- tetragonal PtS, (1 0 1) surface plane, t_film = 9.0 Å: DFT (PBEsol) specific surface energy 0.95 J/m²
- Ag [R-3m]: PET-OMat-S (machine-learned potential) cell volume per atom 17.8 Å3/atom [observed: Ag (Fm-3m): volume 16.87 Å³/atom (diffraction)]
- AlO4Ta [P2/c], (0 0 1) surface plane, t_film = 9.8 Å: DFT-LDA theoretical band gap 2.94 eV
- Li2Au3Sn [C2/m], (010) surface, 6.3 Å film: DFT (PBE) (remark: doubtful: the k-mesh, or the interpolation on it, may be too coarse) density of electronic states g(E) within roughly 0.2 eV on either side of the Fermi level 0.224 states/eV per atom
- AlBr2N2Nb [Pm]: PBE+D3(BJ) formation energy per atom -0.93 eV atom⁻¹
- BaSrZrPbO6 [F-43m]: DFT (PBE) (remark: doubtful: it includes the strain energy of another functional's geometry) energy of mixing ΔE_mix (reference states: Ba2ZrPbO6 and Sr2ZrPbO6, both in space group Fm-3m) 2.268 meV per atom
- Ni5Y [P6/mmm], V_Ni⁰ (8-fold site), supercell size: 36 atoms: DFT (PBE) density of electronic states g(E) within roughly 0.4 eV on either side of the Fermi level 1.148 states/eV per atom, spin polarization ratio near the Fermi energy -31.68 %, total spin magnetic moment of the cell 8.228 μB, maximum local spin moment 0.416 μB
- WPtNi [Imm2], (100) surface, 4.1 Å film: DFT (PBE) (remark: doubtful: it includes the strain energy of another functional's geometry) specific surface energy 2.80 J/m²
- ordered W0.5Mo0.5Te2 [Cm], Cr_W, 1 out of 6: r2SCAN+rVV10 ΔE_sub 0.02 eV
- AsNbSi [P4/nmm], (1 0 0) surface plane, t_film = 7.0 Å: DFT (PBEsol) avg. NN distance rNN 2.558 Å, z_max − z_min of the slab's atomic positions 5.209 Å, shortest interatomic distance 2.436 Å
- LuNi2B2C [I4/mmm]: PW91 (remark: doubtful: it includes the strain energy of another functional's geometry) formation energy per atom -0.52 eV atom⁻¹
- Rh2O3(II)-type In2O3, (0 1 0) surface plane, t_film = 5.6 Å: DFT (PBE) conduction band minimum below the vacuum level 5.60 eV [observed: In2O3 (Ia-3): electron affinity 4.45 eV]
- ordered Zr0.5Ti0.5O2 [Pmc21], V_Ti⁰, supercell size: 24 atoms: DFT (PBEsol) total spin magnetic moment of the cell 2 μB
- SSeSn [P-3m1], 2D sheet, 1 layer thick: PBE+D3(BJ) avg. NN distance rNN 2.641 Å, vertical distance between the top and bottom atoms 3.085 Å, cell length a 3.745 Å
- CTa [I4/mmm], V_Ta⁰, in-plane strain: -1.6% biaxial, plane: (001), cell size: 32 atoms, μ_C at the C-rich limit: MACE-MPA-0 (machine-learned potential) defect formation energy 2.35 eV
- tetragonal P2Zn3, V_P⁰ (site 3 of 3), supercell size: 40 atoms: DFT (PBE) theoretical E_LUMO − E_HOMO 0.000 eV